DFT results

We ran DFT-HSE06 on cubic Be4Se3O (space group P-43m) (-2% uniaxial strain along [110]) and found that its calculated E_g is 2.38 eV.
We ran OFR2 on Ga4AsBi3 (space group P-43m) and found that its average volume per atom is 28.9 A^3/atom.
We ran DFT-HSE06 on Mg2PbHgTe4 (space group P3m1) and found that its average volume per atom is 37.3 A^3/atom.
When orthorhombic GaAl3P3As (space group Pmm2) is calculated with DFT-PBEsol, the average volume per atom is 21.0 A^3/atom.
When tetragonal TiNiSi4 (space group P4/mmm) (-0.8% biaxial strain in the (100) plane) is calculated with DFT-PBEsol, the N(E) within ~0.2 eV of E_F is 0.358 states/eV per atom, the directionally averaged bare plasma frequency is 4.116 eV, the directionally averaged resistivity–mean free path product is 15.35 10⁻¹⁶ Ω m², the total energy per atom referenced to zero strain is 1.619 meV per atom and the average in-plane normal stress (+ tensile, − compressive) is -2.276 GPa.
When La3Tl3SeS2Te3 (space group Cm) is calculated with rVV10, the hole effective mass (harmonic mean over directions) is 0.346 m_0.
When rhombohedral Pb2Si3 (space group R-3m) is calculated with DFT-HSE06, the calculated E_g is 0.00 eV.
We ran DFT-r2SCAN on trigonal BaOsRuO6 (space group P312) (remark: doubtful) and found that its E_form is -1.68 eV atom⁻¹.
When cubic Cu3ZnN (space group Pm-3m) is calculated with DFT-PBEsol, the lowest optical-branch frequency at the BZ center (negative for an imaginary mode) is -31.63 1/cm.
In experiments on MgB2 (P6/mmm), the band gap is 0 eV (a metal, no gap). We ran LDA (VWN) on AlB2-type MgB2 and found that its calculated E_g is 0.00 eV.
When K2AgIrCl6 (space group P-3m1) (+1% uniaxial strain along [1-100], other dimensions held) is calculated with DFT-PBEsol (remark: without LO-TO splitting), the maximum zone-center phonon frequency (no LO-TO splitting) is 322 1/cm.
We ran DFT-PBEsol on monoclinic CsLiCdO2 (space group C2/m) (remark: without LO-TO splitting) and found that its maximum zone-center phonon frequency (no LO-TO splitting) is 488 1/cm.
When tetragonal ZrMoN (space group P4/nmm) (at 12 GPa) is calculated with MACE-MPA-0 (machine-learned potential), the average volume per atom is 13.1 A^3/atom.
We ran DFT-r2SCAN on hexagonal ZrAgCu (space group P-6m2) and found that its E_form is -0.06 eV atom⁻¹.
We ran AM05 on orthorhombic TiAgB (space group Cmcm) (+2.4% biaxial strain in the (100) plane) and found that its N(E) within ~0.2 eV of E_F is 0.469 states/eV per atom.
When PtGaSi (space group F-43m) is calculated with DFT (LDA), the N(E) within ~0.2 eV of E_F is 0.334 states/eV per atom and the average Fermi velocity is 9.265 10⁵ m/s.